Experiment gives RuAs2 (Pnnm) at ambient pressure a band gap of 0.69 eV (powder, temperature-dependent resistivity). With GW (G₀W₀@PBE), we obtain for marcasite-type RuAs₂ (#58) (at 8 GPa) a calculated E_g of 0.84 eV. With PET-OMat-S (machine-learned potential), we obtain for Sn₂NiAg₅ (#59) (-1.6% biaxial strain parallel to (100)) a ΔE vs. the undeformed cell of 2.885 meV per atom and a half-trace of the in-plane stress tensor (compression negative) of -1.615 GPa. With DFT (LDA), we obtain for a sheet of ZrTiSe4 (-0.8% biaxial strain in its plane) (remark: doubtful: it includes the strain energy of another functional's geometry) a ΔE vs. the undeformed cell of -6.989 meV per atom. Calculations on HfTi₂PbO₆ (#123) with AM05 yield a near-Fermi-level density of states (DOS, window half-width ≈ 0.2 eV) of 0.297 states/eV per atom. Calculations on Hg₄Te₃Se (#215) (uniaxial strain ε = -0.8% along [110]) with DFT (LDA) yield a ΔE vs. the undeformed cell of 0.207 meV per atom and a σ (uniaxial, tension positive) of -0.284 GPa. With PET-OMat-S+D3(BJ) (machine-learned potential), we obtain for demicheleite-(Br) (BiSBr) (#62) (uniaxial strain ε = +3.6% along [010]) a ΔE vs. the undeformed cell of 4.650 meV per atom and a σ (uniaxial, tension positive) of 1.504 GPa. With DFT-PBEsol, we obtain for Li9P2N (R-3m) a cell length a of 7.134 Å, a unit cell dimension c of 13.29 Å, a ρ of 1.177 g/cc, an average distance from each atom to its closest neighbor of 2.183 Å, a shortest Li nearest-neighbour distance of 1.901 Å and a distance from lithium to the furthest atom in its first coordination sphere of 2.660 Å. Calculations on NbSTe (P-6m2) with PBE+D3(BJ) yield a volume per atom of 21.5 Å³ per atom.